First-principles data

Calculations on NaBC (space group P-6m2) with PBEsol+D3(BJ) yield a Debye temperature derived from elastic moduli of 1026 K.
Calculations on B19 MoIr (space group Pmma) (+2% biaxial strain in the (001) plane) with MACE-MPA-0 (machine-learned potential) (remark: without LO-TO splitting) yield an ω_max(Γ) of 179 1/cm.
Calculations on GaMgTlCl6 (space group P312) with PET-OMat-S (machine-learned potential) (remark: without LO-TO splitting) yield an ω_max(Γ) of 292 1/cm.
With SOGGA, we obtain for SnCo (space group P63/mmc) (remark: without LO-TO splitting) an ω_max(Γ) of 232 1/cm.
Calculations on Na2AgCl3 (space group Immm) with DFT-r2SCAN yield a volume of 21.8 Å³/atom.
With DFT-PBEsol, we obtain for MnCoPtNi (space group Pmmm) a volume of 11.9 Å³/atom.
With PET-OMat-S (machine-learned potential), we obtain for A15 PtV3 a lowest optical-branch frequency at the BZ center (negative for an imaginary mode) of 103.2 1/cm.
Calculations on La2OSe2 (space group Ibam) with DFT-PBEsol (remark: without LO-TO splitting) yield an ω_max(Γ) of 435 1/cm.
Experiment gives TiCaO3 (orthorhombic perovskite, Pnma) a band gap of 3.62 eV (powder, 300 K, UV-vis diffuse reflectance). With PBE0+SOC, we obtain for TiCaO3 (space group R-3) a theoretical band-gap energy of 6.19 eV.
With OFR2, we obtain for ordered Ta0.5Nb0.5W0.5Mo0.5 (space group P4mm) a formation energy per atom of -0.12 eV atom⁻¹.
Calculations on TiGeO4 (space group Cmmm) (-1.5% [001] uniaxial strain) with rMS-RPBEl yield an E(ε) − E(0) of 3.268 meV/atom and a uniaxial stress (+ tensile, − compressive) of -6.204 GPa.
Calculations on Zn6S4SeTe (space group P3m1) with PET-OMat-S (machine-learned potential) (remark: without LO-TO splitting) yield an ω_max(Γ) of 319 1/cm.